First-principles data

According to r²SCAN, Ba8Ga7 in P2_13 has a rate of change of the band gap with pressure of -23.2 meV/GPa, a theoretical volumetric deformation potential of the energy gap of 0.54 eV, a theoretical logarithmic volume derivative of the minimum direct bandgap of 0.54 eV, a logarithmic derivative of the magnetic moment with respect to volume of 0.72 and a bulk modulus B of 23.3 GPa.

At the r²SCAN level, K2Na3InO4 in Pnnm shows a rate of change of the band gap with pressure of 64.9 meV/GPa, a theoretical volumetric deformation potential of the energy gap of -3.12 eV, a theoretical logarithmic volume derivative of the minimum direct bandgap of -3.12 eV and a bulk modulus B of 48.0 GPa.

According to r²SCAN, ScAsSe in Pnma has a rate of change of the band gap with pressure of -16.2 meV/GPa, a theoretical volumetric deformation potential of the energy gap of 1.33 eV, a theoretical logarithmic volume derivative of the minimum direct bandgap of 0.23 eV and a bulk modulus B of 82.1 GPa.

According to r2SCAN+rVV10, C8H6Br4 in P-1 has a rate of change of the band gap with pressure of -162 meV/GPa, a theoretical volumetric deformation potential of the energy gap of 1.77 eV, a theoretical logarithmic volume derivative of the minimum direct bandgap of 1.20 eV and a bulk modulus B of 11.0 GPa.

According to r2SCAN+U, RbKMnF6 in F-43m has a rate of change of the band gap with pressure of -16.0 meV/GPa, a theoretical volumetric deformation potential of the energy gap of 0.35 eV, a theoretical logarithmic volume derivative of the minimum direct bandgap of 0.35 eV, a logarithmic derivative of the magnetic moment with respect to volume of 0.02 and a bulk modulus B of 21.8 GPa.

At the r²SCAN level, LiTiPdGa in F-43m shows a rate of change of the band gap with pressure of 16.2 meV/GPa, a theoretical volumetric deformation potential of the energy gap of -2.07 eV, a theoretical logarithmic volume derivative of the minimum direct bandgap of -2.13 eV and a bulk modulus B of 128 GPa.

According to r²SCAN, cubic perovskite SrSiO3 has a rate of change of the band gap with pressure of 67.6 meV/GPa, a theoretical volumetric deformation potential of the energy gap of -15.5 eV, a theoretical logarithmic volume derivative of the minimum direct bandgap of -15.3 eV and a bulk modulus B of 229 GPa. Experiment gives SrSiO3 (Pm-3m) a bulk modulus of 211 GPa (diamond-anvil cell P-V data).

According to r2SCAN+U, CaCo3(P2O7)2 in P2_1/c has a rate of change of the band gap with pressure of -9.9 meV/GPa, a theoretical volumetric deformation potential of the energy gap of 0.99 eV, a theoretical logarithmic volume derivative of the minimum direct bandgap of 0.98 eV, a logarithmic derivative of the magnetic moment with respect to volume of 0.01 and a bulk modulus B of 100 GPa.

According to r2SCAN+U, columbite-type NiV2O6 in Pbcn has a rate of change of the band gap with pressure of -16.7 meV/GPa, a theoretical volumetric deformation potential of the energy gap of 2.82 eV, a logarithmic derivative of the magnetic moment with respect to volume of -0.09 and a bulk modulus B of 168 GPa.

At the r2SCAN+U level, MgGaCrO4 in P4_122 shows a rate of change of the band gap with pressure of 18.6 meV/GPa, a theoretical volumetric deformation potential of the energy gap of -3.71 eV, a theoretical logarithmic volume derivative of the minimum direct bandgap of -3.94 eV, a logarithmic derivative of the magnetic moment with respect to volume of 0.17 and a bulk modulus B of 199 GPa.

According to r²SCAN, T2-MgAl2C2 has a rate of change of the band gap with pressure of 5.8 meV/GPa, a theoretical volumetric deformation potential of the energy gap of -0.81 eV, a theoretical logarithmic volume derivative of the minimum direct bandgap of -1.59 eV and a bulk modulus B of 140 GPa.

At the r²SCAN level, Al2C in P6_3/mmc shows a rate of change of the band gap with pressure of -6.3 meV/GPa, a theoretical volumetric deformation potential of the energy gap of 0.82 eV, a theoretical logarithmic volume derivative of the minimum direct bandgap of 0.52 eV and a bulk modulus B of 131 GPa.